When zinc-blende gallium antimonide (F-43m) is calculated with r2SCAN meta-GGA, the bulk modulus is 54 GPa. In experiments on GaSb (F-43m), the bulk modulus is 56.43 GPa.
When Nb2MoVO8 (Pm) is calculated with DFT (PBE), the net spin moment is 0.17 μ_B/atom.
We ran DFT (PBE) on LaNbO4 (I41/a) (+3% shear strain between [110] and [001]) (remark: doubtful) and found that its average electron effective mass is 3.13 mₑ.
We ran LAK on ordered Hf0.25Ti0.75Si (P21/m) (P21/m order with 30% unlike pairs) and found that its N(E) within ~0.4 eV of E_F is 0.337 states/eV per atom.
When ordered Sn0.125Si0.875 (R3) (-4.5% biaxial strain in the (11-20) plane, other dimensions held) is calculated with DFT (PBEsol), the strain energy E_s is 54.63 meV/atom and the mean in-plane stress σ_∥ (positive = tensile) is -10.71 GPa.
We ran DFT (PBEsol) on intermetallic AgPd2AuIn2 (P3m1) (+0.8% biaxial strain in the (11-20) plane) and found that its volume per atom is 17.2 Å3/atom.
We ran rev-vdW-DF2 on h-boron nitride (-0.8% uniaxial strain along [1-100]) and found that its mean transverse normal strain is 0.069 %.
We ran GW (G0W0@PBE) on ordered Ge0.25Si0.75 (R3m) (+1% biaxial strain in the (0001) plane) and found that its theoretical energy band gap is 0.96 eV.
We ran MACE-MPA-0 (machine-learned potential) on ordered HgS0.5Se0.5 (Cm) and found that its formation energy per atom is -0.17 eV per atom.
When calcium bromide chloride (P2/m) (-1.2% biaxial strain in the (001) plane) is calculated with HSE06 hybrid DFT, the theoretical energy band gap is 6.23 eV.
When HfSSe (P2/m) (+2.25% biaxial strain in the (100) plane) is calculated with PBE+D3(BJ) (remark: without LO-TO splitting), the highest-frequency Γ mode without LO–TO splitting is 302 cm⁻¹.
We ran r2SCAN meta-GGA on Ag3PS3 (R3c) (on the lattice of Ag3AsS3) and found that its average electron effective mass is 0.46 mₑ.
We ran DFT (PBEsol) on Sn2Si3C2Ge3 (R3m) (+1.2% biaxial strain in the (0001) plane) and found that its unit-cell edge length a is 3.785 Å, its unit-cell parameter c is 46.83 Å, its crystallographic density D_x is 4.831 g/cm^3, its average distance from each atom to its closest neighbor is 2.209 Å, its minimum distance from Sn to its nearest neighbors is 2.173 Å and its maximum distance from Sn to its first-shell neighbors is 2.292 Å.
We ran revPBE on ZrGeO4 (P-4m2) and found that its formation energy per atom is -2.11 eV per atom.
We ran optB86b-vdW on InGaTe2 (P-6m2) and found that its volume per atom is 33.3 Å3/atom.
We ran DFT-LDA on ordered Tm2Cd0.5Hg0.5S4 (F-43m) and found that its volume per atom is 23.4 Å3/atom.
When gadolinium bismuthide (Fm-3m) (-1.6% biaxial strain in the (111) plane) is calculated with DFT (PBEsol) (remark: doubtful: the average over energy may be far from the value at the Fermi level itself, and can even change the other way), the N(E) within ~0.2 eV of E_F is 0.183 states/eV per atom, the ⟨v_F⟩ is 4.540 10⁵ m/s and the spin polarization P close to the Fermi level is -2.49 %.
We ran r2SCAN+rVV10 on an atomically thin sheet of ordered Sn0.75Ge0.25S and found that its theoretical direct band gap is 1.516 eV.
When tantalum arsenide (Ta3As5) (Pmmm) (at 8 GPa) is calculated with r2SCAN meta-GGA, the maximum distance from Ta to its first-shell neighbors is 2.801 Å and the ΔV/V_0 is -4.726 %.
We ran DFT (PBEsol) on Rb2AgI3 (P-3m1) (remark: doubtful) and found that its m_h* (harmonic average over directions) is 1.675 mₑ.
When intermetallic CoPd (R-3m) is calculated with DFT (PBEsol) (remark: doubtful: the k-mesh, or the interpolation on it, may be too coarse), the maximum spin magnetic moment on a single atom is 1.970 Bohr magnetons. As measured, CoPd (alloy, Fm-3m) has an ordered moment of 2 μB (for Co, neutron diffuse scattering).
We ran HSE06 hybrid DFT on lithium barium titanium hydride (LiBaTiH6) (F-43m) and found that its maximum spin magnetic moment on a single atom is 0.788 Bohr magnetons.
When 4H-germanium (-4.5% biaxial strain in the (0001) plane, other dimensions held) is calculated with Tersoff (force field) (remark: without LO-TO splitting), the highest-frequency Γ mode without LO–TO splitting is 376 cm⁻¹. When unstrained Ge (diamond cubic, Fd-3m) is measured, the highest zone-centre phonon is 300.5 cm⁻¹ (300 K, micro-Raman spectroscopy).
When MgCrPBr (Pmm2) is calculated with HSE06 hybrid DFT, the maximum spin magnetic moment on a single atom is 3.843 Bohr magnetons.